Compound  Symmetry  System  Method  Remark  Result  observed
Ga2In2P3As(010) surface  Cm, no. 8  8.1 Å thick film  DFT-HSE06  -  calculated energy gap 2.3 eV  -
BaO3  Aea2  (010) surface, 3.6 Å film  r2SCAN+D3(BJ)  -  calculated lowest direct bandgap 3.372 eV  -
Sn5Ag(100) surface  Cmmm, no. 65  10.0 Å thick film  GAM  doubtful: it includes the strain energy of another functional's geometry  E_surf 0.4 J m-2  -
MoNb11(010) surface  Cmmm, no. 65  20.8 Å thick film  HSE03  -  density of states N(E) averaged over approximately EF ± 0.2 eV 1.172 states/eV per atom  -
Zr2InC  R-3m  Mg substituting for In, 1 in 7  PET-MAD-S 1.6 (machine-learned potential)  -  energy of substitution 0.9 eV  -
InBa2SbSe5  P2_1, no. 4  -  DFT-r2SCAN  -  calculated maximum gap around the Fermi energy 1.144 eV; calculated ε(lowest unoccupied) − ε(highest occupied) 1.144 eV  InBa2SbSe5 (Cmc21): band gap = 1.92 eV (powder)
Rh3FeSc4  I4/mmm, no. 139  neutral Sc-on-Rh antisite defect (Sc(Rh)) (site 2 of 2), 32 atoms per supercell, pure elements as reference  DFT-r2SCAN  -  formation enthalpy 3.1 eV  -
VYN2  P6_3/mmc, no. 194  -  DFT-r2SCAN  -  cell length a 3.098 Å; cell length c 10.71 Å  -